hybrid DFT (HSE06) gives a Zn-for-In substitution (6-fold site) in HfIn2Se3 (P21/m) (site fraction 1/8) a calculated energy of the lowest unoccupied state relative to the highest occupied state of 0.000 eV.
DFT (r2SCAN) gives a Nb-for-Cr substitution in InPt6Cr (P4/mmm) (site fraction 1/4) a substitution energy E_sub of -2.26 eV.
hybrid DFT (HSE06) predicts that the (11-20) facet of GaInSc4N2 (P-6m2) (t_film = 4.8 Å) has a calculated band-gap energy of 0.00 eV.
MACE-MPA-0 (machine-learned potential) gives GaCd2LiSeS3 (Cm) a bulk modulus K of 42 GPa.
DFT (r2SCAN) gives Mg4TeSe3 (Pm-3m) a median energy of optical excitations of 5.891 eV and a ΔE_mix vs. Fm-3m MgSe and Fm-3m MgTe of 47.25 meV/atom.
BEEF-vdW gives neutral antisite Zn on the Au sublattice in ZnAuRh2Ba4 (P-6m2) (supercell of 32 atoms) a density of states N(E) averaged over approximately EF ± 0.4 eV of 0.774 states/eV per atom.
In experiments on TaO2F (perovskite-type with empty A site, Pm-3m), the band gap is 4.1 eV (powder, diffuse reflectance). hybrid DFT (HSE06) predicts that TaO2F (Imma) has a calculated band-gap energy of 4.03 eV.
hybrid DFT (HSE06) gives the (110) facet of PdCo2Fe3 (P4/mmm) (t_film = 7.7 Å) a net spin moment of 2.25 Bohr magnetons per atom.
rVV10 gives a sheet of VPO5 (P4/nmm) (1L) a hole eff. mass (directional harmonic avg.) of 1.708 m0.
DFT (r2SCAN) predicts that Ni5Al3 (Cmmm) has a formation enthalpy of -0.56 eV atom⁻¹.
r²SCAN+SOC predicts that the (100) facet of Ta2HfGe2 (P4/mbm) (t_film = 13.9 Å) has a WF of 4.41 eV.
MACE-MPA-0 (machine-learned potential) gives a Pt-for-Co substitution in Ga3Ni2Co (P4/mmm) (site fraction 1/4) a substitution energy E_sub of -0.19 eV.
SevenNet-l3i5 (machine-learned potential) gives Ba3La2Y2O9 (R3) a cell volume per atom of 18.9 Å³/atom.
r²SCAN+D3(BJ) predicts that LaYMg2Cd4 (P4/mmm) has a cell volume per atom of 23.7 Å³/atom.
When undoped MgTe (phase not stated) is measured, the band gap is 3.5 eV (approximate value). revM11 predicts that an Y-for-Mg substitution in NiAs-type MgTe (P63/mmc) (site fraction 1/18) (remark: doubtful: the k-mesh, or the interpolation on it, may be too coarse) has a calculated widest gap in the density of states around EF of 2.713 eV.
r²SCAN+rVV10 gives a neutral Al-site vacancy (site 2 of 2) in Al2Cu5V (Pmmm) (pure-element reservoirs, 32-atom supercell) (remark: doubtful: it includes the strain energy of another functional's geometry) a defect formation energy of 2.59 eV.